DFT results

compound, symmetry, case, method, remark, result, experiment
NbSn2S6, P-3m1, -, PBE+D3(BJ), -, computed band gap 0.00 eV, -
anatase HfO2, -, -, DFT-PBEsol, -, energy relative to the Pbca structure 30.22 meV/atom, -
hexagonal Ta5Si3, -, -, SevenNet-l3i5 (machine-learned potential), -, volume 16.2 Å³ per atom, Ta5Si3 (I4/mcm): volume 15.76 Å³/atom (diffraction)
GaAl6P7, R3m, -, DFT-HSE06, -, computed band gap 2.19 eV, -
AgSb2AlSe5, P3m1, -, r2SCAN+rVV10, -, formation energy -0.38 eV per atom, -
Hf3Nb2O10, I4/mmm, -, DFT-r2SCAN, -, computed band gap 0.00 eV, -
ordered Sc0.5Ga0.5BN2, P-42m, +1.6% [110] uniaxial strain, DFT-PBE, -, hole mass (harmonic mean over directions) 1.262 m_e, -
hexagonal Ge2Sb2Te5, P-3m1, "-2.4% (0001) biaxial strain, out-of-plane dimension fixed", rVV10, without LO-TO splitting, highest zone-center phonon frequency 167 cm⁻¹, "unstrained Ge2Sb2Te5 (alloy, P-3m1): highest zone-centre phonon 173.4 cm⁻¹ (Raman scattering at 633 nm)"